## Ga5P2N2As [Cm]
PBE+D3(BJ) results
electronic DOS in a window of about ±0.4 eV centered on the Fermi energy: 0.030 states/eV per atom

## ZnS [Cm], neutral S vacancy (site 3 of 5), 30-atom cell
DFT (PBEsol) results
theoretical largest Eg near the Fermi energy: 2.105 eV
theoretical energy gap between occupied and unoccupied states: 2.105 eV
experiment: undoped ZnS (sphalerite, F-43m): band gap 3.6 eV

## Ti3CoPd2Ge3 [Amm2]
PET-OMat-S (machine-learned potential) results
formation enthalpy: -0.64 eV atom⁻¹

## Si7C6Ge [Cm], aluminum-for-silicon substitution (AlSi) (site 2 of 7), 7.14% Al substitution
r²SCAN+rVV10 results
electronic DOS in a window of about ±0.4 eV centered on the Fermi energy: 0.019 states/eV per atom

## In2Al3AsSb4 (11-20) [R3m], t_film = 4.4 Å
DFT (PBE) results
valence band maximum below the vacuum level: 5.10 eV

## Al2AsP [P-4m2]
PET-MAD-S 1.6+D3(BJ) (machine-learned potential) results
bulk modulus: 75 GPa

## CrB-type CaSi
r²SCAN+D3(BJ) results
electronic DOS in a window of about ±0.2 eV centered on the Fermi energy: 0.381 states/eV per atom

## brookite TiO2 (010), t_film = 13.9 Å
PET-OMat-S+D3(BJ) (machine-learned potential) results
E_surf: 1.26 J/m2
experiment: TiO2 (brookite, Pbca): mean surface energy 1 J/m² (calorimetry)

## SiC [C2/m]
DFT (LDA) results
remark: doubtful: it includes the strain energy of another functional's geometry
formation enthalpy: 0.22 eV atom⁻¹
experiment: SiC (β, cubic, F-43m): formation enthalpy -65.3 kJ/mol (298 K)

## t-HfO2 (100), t_film = 14.4 Å
HSE06@PBE results
valence band maximum below the vacuum level: 7.09 eV

## SiGe2N4 [P21/m], neutral germanium-site vacancy (VGe) (site 2 of 2), calculated in a cell of 28 atoms
DFT (PBEsol) results
total spin moment per cell: 4 μB

## FeCo2Ni2 (100) [C2/m], t_film = 14.2 Å
RPBE results
remark: doubtful: it includes the strain energy of another functional's geometry
E_surf: 2.14 J/m2

## trigonal Se [P3221]
WC results
theoretical largest Eg near the Fermi energy: 0.346 eV
theoretical energy gap between occupied and unoccupied states: 0.346 eV
experiment: band gap 1.8 eV (hexagonal selenium, quoted experimental value)

## SiSeS [Ima2]
RPBE+D3 results
remark: doubtful: it includes the strain energy of another functional's geometry
formation enthalpy: -0.58 eV atom⁻¹

## WMoO6 [Pmc21], sheet, 2 layers
HSE06@PBE results
remark: doubtful
valence band maximum below the vacuum level: 9.96 eV

## ZnGeSb2 [P-4m2], sheet, 2 layers
rev-vdW-DF2 results
avg. NN distance rNN: 2.780 Å
vertical height h between the lowest and highest atoms: 9.079 Å
mean layer spacing: 5.466 Å

## Ge4N4OS [Cm], neutral Ge interstitial, 30-atom cell
DFT (LDA) results
theoretical largest Eg near the Fermi energy: 1.137 eV
theoretical energy gap between occupied and unoccupied states: 0.970 eV

## AlBN2 [Pmc21], (010) surface, 10.0 Å film
PW91 results
E_vac − E_CBM: 3.21 eV

## WMo2C3 [P-6m2], V substituting for Mo, 1 in 8
DFT (r2SCAN) results
unit cell dimension a: 2.908 Å
cell parameter along the c axis: 8.448 Å
mean distance between the dopant and its 6 nearest neighbours: 2.173 Å
volumetric strain based on volume per atom: -0.900 %

## Si [Ia-3], (001) surface, 6.7 Å film, hydrogen-capped
DFT (PBE) results
valence band maximum below the vacuum level: 4.39 eV

## Pd2GeSi [Pmc21]
DFT (PBE) results
mean atomic volume: 15.8 Å³/atom

## NaPt3B [P6/mmm]
DFT (PBE) results
electronic DOS in a window of about ±0.4 eV centered on the Fermi energy: 0.290 states/eV per atom

## SnSi3 (11-20) [P3m1], H-terminated 8.0 Å slab
DFT (PBEsol) results
nucleus-to-nucleus film thickness excluding hydrogen atoms: 6.316 Å
d_min (non-H atoms only): 2.357 Å

## Cd5S3Se2 (100) [I-4m2], t_film = 8.4 Å
DFT (r2SCAN) results
valence band maximum below the vacuum level: 6.07 eV